Ba$_4$Pt (Pm$\bar{3}$m, No. 221) | HISS | average volume per atom: 53.2 Å3/atom
HfPd$_8$ (I4/mmm, No. 139) | AM05 | density of states N(E) averaged over approximately E$_F$ ± 0.2 eV: 0.938 states/eV per atom
YIn$_2$AlAs$_4$ (I4/mmm, No. 139) | PBEsol | average volume per atom: 22.1 Å3/atom
KMgBiI$_6$ (P312, No. 149), +0.5% biaxial strain in the (0001) plane | PBEsol (remark: doubtful) | directionally averaged hole effective mass (harmonic mean): 2.214 m0
C$_4$H$_6$N$_4$O$_3$S$_2$ (P$\bar{1}$, No. 2), at 3 GPa | HSE06+D3 | unit-cell parameter a: 5.054 Å | lattice parameter b: 8.535 Å | c-axis length: 8.845 Å | crystal density: 2.071 g/cm3 | average nearest-neighbor distance: 1.219 Å | minimum first-shell distance around H: 1.021 Å [observed: C4H6N4O3S2 (P-1): a = 5.282, b = 8.929, c = 9.352 Å (single crystal, 100 K, single-crystal X-ray diffraction, on the paper's own axes)]
PdSeBr (C2/m, No. 12), on the lattice of PdSBr | CAM-B3LYP | calculated electronic band gap: 4.51 eV
Cd$_3$S$_2$Te (Cm, No. 8), +1.5% biaxial strain in the (001) plane | PBEsol | electron effective mass m*: 0.08 m0
LiSc$_4$Ir$_2$ (R$\bar{3}$m, No. 166) | PBEsol | density of states N(E) averaged over approximately E$_F$ ± 0.2 eV: 0.880 states/eV per atom | modulus of rigidity (Hill average): 29.56 GPa | Hill Young's modulus E$_H$: 81.20 GPa | C$_{11}$: 142.1 GPa | C$_{12}$: 85.87 GPa | C$_{13}$: 91.04 GPa
hexagonal GeSb4Te7 (P-3m1), +2.25% shear strain between [11-20] and [1-100] | B1WC (remark: doubtful) | calculated minimum direct energy gap: 0.721 eV
Sr$_3$MoO$_6$ (C2/m, No. 12), -2.25% uniaxial strain along [010] | PBEsol | strain energy E$_s$: 2.939 meV atom⁻¹ | σ (uniaxial, tension positive): -2.755 GPa
MgZrO$_3$ (R$\bar{3}$c, No. 167) | HSE06 | calculated electronic band gap: 5.79 eV
rosiaite-type PbSb$_2$O$_6$ | PBEsol (remark: without LO-TO splitting) | highest optical phonon frequency at Γ: 640 cm^-1
LiAg$_2$Cl$_3$ (Cmmm, No. 65) | MACE-MPA-0+D3(BJ) (machine-learned potential) | frequency of the highest optical mode at Γ in the computed cell: 218.1 cm^-1 | energy difference ΔE with respect to the I4/mmm ordered configuration: -0.592 meV atom⁻¹
tausonite (SrTiO$_3$), -1.2% biaxial strain in the (111) plane | evGW@r²SCAN | calculated electronic band gap: 4.29 eV [observed: unstrained SrTiO3 (Pm-3m): band gap = 3.22 eV]
Ir2Pt7 (P-31m) | r²SCAN+rVV10 | calculated electronic band gap: 0.00 eV
Ti2Nb7 (C2/m), at 2 GPa | MACE-MPA-0 (machine-learned potential) | average volume per atom: 17.8 Å3/atom